Simulation summary

Experiment gives CoCO3 (R-3c) a bulk modulus of 125 GPa (calcite structure, powder, 300 K, high-pressure energy-dispersive XRD). According to GGA-PBE, spherocobaltite (CoCO3) has a bulk modulus K of 116 GPa. At the vdW-DF2 level, Bi3(TeO6)(BO3) in P63, No. 173 shows a ΔH_f of -1.60 eV/atom. When Ti3SiC2 (P63/mmc) is measured, the shear modulus is 143.8 GPa (polycrystal, 298 K, resonant ultrasound spectroscopy), the Young's modulus is 320 GPa (312 MAX phase, ceramic, approximate) and the Poisson's ratio is 0.192 (polycrystal, 298 K, resonant ultrasound spectroscopy). At the vdW-DF2 level, Ti3SiC2 MAX phase shows an isotropic shear modulus of 118 GPa, an aggregate Young's modulus of 285 GPa, an aggregate Poisson's ratio of 0.201, a C11 of 315 GPa, a C12 of 78.0 GPa and a C13 of 84.3 GPa. As measured, AuCl3 (P21/c) has a formation enthalpy of -118.4 kJ/mol (298 K). According to vdW-DF2, AuCl3 in P21/c, No. 14 has a ΔH_f of -0.47 eV/atom. At the BEEF-vdW level, BiCdO2Cl in P21/m, No. 11 shows a ΔH_f of -1.27 eV/atom. Experimentally, GdScS3 (Pnma) has a band gap of 2.1 eV (optical band gap). According to LC-ωPBE, GdScS3 in Pnma (on the r2SCAN structure) has a calculated direct band gap of 7.72 eV. According to revTPSS, klockmannite CuSe has a calculated bandgap energy of 0.00 eV. In experiments on Cr5B3 (I4/mcm), a = 5.473 Å (tetragonal). According to GGA-PBEsol, Cr5B3 in I4/mcm, No. 140 has a lattice constant a of 5.386 Å and a c-axis length of 9.858 Å.